First-principles data

SrTiBr6 (R-3m) was studied in rev-vdW-DF2, where its calculated minimum vertical band gap equals 1.498 eV.
HfPbGe2O8 (Cmm2) was studied in DFT-r2SCAN, where its calculated minimum vertical band gap equals 1.423 eV.
When Zn0.5Cd0.5Se (alloy, F-43m) is measured, the band gap is 2.1 eV (experimental value quoted from Adachi's 2009 compilation). Within DFT-HSE06, ordered Zn0.5Cd0.5Se (P-4m2) is found to have a calculated minimum vertical band gap of 1.767 eV.
NbS2F2 (P-1) was studied in rVV10, where its calculated minimum vertical band gap equals 1.542 eV.
KTaAs2 (I-42d) (+1.6% biaxial strain in the (001) plane) was studied in r2SCAN+SOC, where its calculated minimum vertical band gap equals 0.893 eV.
Within DFT-HSE06, Sc2O2Te (P-3m1) (remark: doubtful) is found to have a calculated minimum vertical band gap of 1.135 eV.
In experiments on unstrained V2O5 (Pmmn), the smallest direct gap is 2.3 eV (powder, diffuse reflectance). Within PBE0, shcherbinaite (vanadia) (+1.5% uniaxial strain along [010]) is found to have a calculated minimum vertical band gap of 4.479 eV.
AgHSe (Aem2) was studied in HSE06+D3(BJ) (remark: doubtful: it relaxed to a cell whose proportions differ from the given one's by over 8%), where its calculated minimum vertical band gap equals 2.480 eV.
Mg2Ga3AlO8 (R3m) (-2.25% biaxial strain in the (0001) plane) was studied in DFT-r2SCAN, where its calculated minimum vertical band gap equals 4.165 eV.
Pb4SSe2Te (R3m) was studied in MN15-L, where its calculated minimum vertical band gap equals 1.140 eV.
Measurements on Ga0.75Al0.25N (alloy, P63mc) find a band gap of 3.95 eV (film, 106 nm, 300 K, spectroscopic ellipsometry). ordered Ga0.75Al0.25N (P-43m) was studied in DFT-HSE06, where its calculated minimum vertical band gap equals 3.639 eV.
Within DFT-HSE06, Ag3AuTeSe (R3) is found to have a calculated minimum vertical band gap of 1.456 eV.
BaSrCdSb2 (Cmc21) was studied in HISS, where its calculated minimum vertical band gap equals 1.380 eV and its hole conductivity effective mass (directional harmonic mean) equals 0.262 mₑ.
TiPtSSe3 (Pm) (+1.5% biaxial strain in the (100) plane) was studied in r2SCAN+rVV10, where its calculated minimum vertical band gap equals 0.484 eV.
VFe4AlGe2 (R-3m) (on the lattice of VFe4AlSi2) was studied in DFT-HSE06, where its calculated minimum vertical band gap equals 1.499 eV.
Within DFT-HSE06, YGaF6 (Fm-3m) (+1% biaxial strain in the (001) plane) is found to have a calculated minimum vertical band gap of 8.865 eV.
Within DFT-HSE06, TlLiCd3O4 (Cm) is found to have a calculated minimum vertical band gap of 2.249 eV.
Sc2InAl2N5 (R3m) was studied in DFT-HSE06, where its calculated minimum vertical band gap equals 2.883 eV, its hole conductivity effective mass (directional harmonic mean) equals 0.636 mₑ, its GH equals 149.7 GPa, its E_VRH equals 369.1 GPa, its elastic constant C11 equals 450.5 GPa and its elastic constant C12 equals 142.0 GPa.
As measured, unstrained TaNO (C2/m) has a smallest direct gap of 2.59 eV (powder, optical). Within B3LYP, TaNO (I41md) (+0.75% biaxial strain in the (001) plane) is found to have a calculated minimum vertical band gap of 2.925 eV.
In the lab, unstrained CdTe (F-43m) shows a band gap of 1.56 eV (bulk). Within DFT-HSE06, cinnabar-type cadmium(II) telluride (P3121) (+1% uniaxial strain along [1-100]) is found to have a calculated minimum vertical band gap of 0.887 eV, a strain energy Es of 0.433 meV atom⁻¹ and a uniaxial stress (tension positive) of 0.449 GPa.
Within DFT (LDA), AlBN2 (P-4m2) (-4.5% uniaxial strain along [100], other dimensions held) is found to have a calculated minimum vertical band gap of 2.762 eV.
Within DFT-HSE06, BeZnCd4Se6 (Cm) (on the lattice of BeZnCd4S6) is found to have a calculated minimum vertical band gap of 2.468 eV.
Within DFT-HSE06, NaLi2AsBr6 (R-3) is found to have a calculated minimum vertical band gap of 4.017 eV.
CaGaH5 (P21) was studied in DFT-PBEsol, where its calculated minimum vertical band gap equals 2.615 eV.